formula & space group & system & measured & theory & volume [Å³/atom] \\
\hline
A15 Ti3Ir & - & +2% strain applied along the [001] axis & unstrained Ti3Ir (Pm-3n): volume = 15.64 Å³/atom (diffraction) & DFT-r2SCAN & 15.6 \\
PtCo2PdNi4 & Pmmm & - & - & PET-OMat-S (machine-learned potential) & 12.1 \\
Hf4TiPt3 & Cmmm & - & - & DFT-PBEsol & 17.9 \\
CaRh3Ge2 & P6/mmm & -1% strain applied along the [0001] axis & - & DFT-r2SCAN & 17.0 \\